r2SCAN predicts that MgSc2Y in I4/mmm has a V/N of 26.4 Å3/atom. r2SCAN gives Ce2SiS5 in P21/c a V/N of 23.0 Å3/atom. In the lab, Ce2SiS5 (P21/c) shows a volume of 22.72 Å³/atom (diffraction). r²SCAN+U gives La4Cu3MoO12 in P21/m a V/N of 14.9 Å3/atom. When La4Cu3MoO12 (Pm) is measured, the volume is 14.90 Å³/atom (153 K, diffraction). r2SCAN predicts that W2Ir2PtB5 in Imm2 has a V/N of 10.8 Å3/atom. r²SCAN+rVV10 predicts that Li2USnTe4 in P2/m has a V/N of 29.2 Å3/atom. r2SCAN gives Cs4Ag3SrF12 in Im-3m a V/N of 18.4 Å3/atom. r2SCAN predicts that AcBaCeN3 in P2_1/m has a V/N of 20.0 Å3/atom. r²SCAN+U+rVV10 predicts that Br6CsMoTl in P-31c has a V/N of 39.9 Å3/atom. r²SCAN+rVV10 gives Ca4HgBr8 in C2/m a V/N of 33.5 Å3/atom. r2SCAN gives NbIn2 in P4/mmm a V/N of 21.6 Å3/atom. r2SCAN gives Ca3CeNp2P6 in C2/m a V/N of 24.3 Å3/atom. r2SCAN predicts that Ag3InMg2 in Cmmm has a V/N of 18.5 Å3/atom.